- GaInSTe, sheet: DFT-LDA (remark: doubtful) ionization potential 5.54 eV
- CoFeReTi in P4mm, Hf substitutional on Ti (Hf_Ti), 12.5% Hf substitution: DFT-LDA density of states N(E) averaged over approximately E_F ± 0.4 eV 1.349 states/eV per atom, spin polarization near the Fermi level -22.02 %, total spin moment per cell 13.89 Bohr magnetons, highest spin moment of any atom 1.164 Bohr magnetons
- Sc₃GaO₆ in R3̄, Zr substitutional on Sc (Zr_Sc) (site 1 of 2), 1 out of 12: r2SCAN+rVV10 (remark: doubtful: it includes the strain energy of another functional's geometry) substitutional energy 2.18 eV
- Li₄SiCPN₃ in Amm2: GGA-PBE (remark: doubtful: it includes the strain energy of another functional's geometry) enthalpy of formation -0.34 eV atom⁻¹
- Pb₇Ba₃Ge₂ in C2/m: DFT-LDA (remark: doubtful: it includes the strain energy of another functional's geometry) formation energy referenced to the R3̄m phases of BaPb₃ and BaGe₃ 24.86 meV atom⁻¹
- Sr2H3I in P-3m1, Te substituting for I, 1 in 4: PBE+D3 (remark: doubtful) total spin moment per cell 0.331 Bohr magnetons, highest spin moment of any atom 0.054 Bohr magnetons
- thorium oxyselenide in P4/nmm, neutral O vacancy (V_O), cell size N_atoms = 24: PBE0 (remark: doubtful) calculated largest gap near E_F 1.697 eV [lab value: undoped ThOSe (P4/nmm): band gap = 1.65 eV (single crystal, single-crystal optical absorption)]
- Hf2Au in I4/mmm, (001) surface, 17.3 Å film: SevenNet-l3i5 (machine-learned potential) surface energy γ 2.00 J m⁻²
- cotunnite-type calcium hydride in Pnma, (010) facet, thickness t = 3.6 Å: PET-OMat-S (machine-learned potential) surface energy γ 0.55 J m⁻²
- Li2BaTa2O7 in I4/mmm, neutral Li vacancy, 24-atom cell: rSCAN total spin moment per cell 1 Bohr magnetons, highest spin moment of any atom 0.144 Bohr magnetons
- 1T-TiTe2 in P-3m1, sheet, 2 layers: r2SCAN+D3(BJ)-ATM+SOC density of states N(E) averaged over approximately E_F ± 0.2 eV 0.416 states/eV per atom
- Hg2Zn3S4Se in R3m, (11-20) surface, 7.9 Å film: r²SCAN EA 4.32 eV
- AlIn₂YO₆ in R3, Ce substitutional on Y (Ce_Y), 25% Ce substitution: optB86b-vdW+U total spin moment per cell 1 Bohr magnetons, highest spin moment of any atom 0.984 Bohr magnetons
- tin ditelluride in Pa3̄: GGA-PBEsol V/N 34.5 Å3/atom
- Al₄TaTi in Amm2: r²SCAN length of lattice vector a 3.980 Å, unit cell dimension b 3.911 Å, lattice parameter c 12.16 Å
- Zn₆Se₃TeS₂ in P2: r²SCAN V/N 20.5 Å3/atom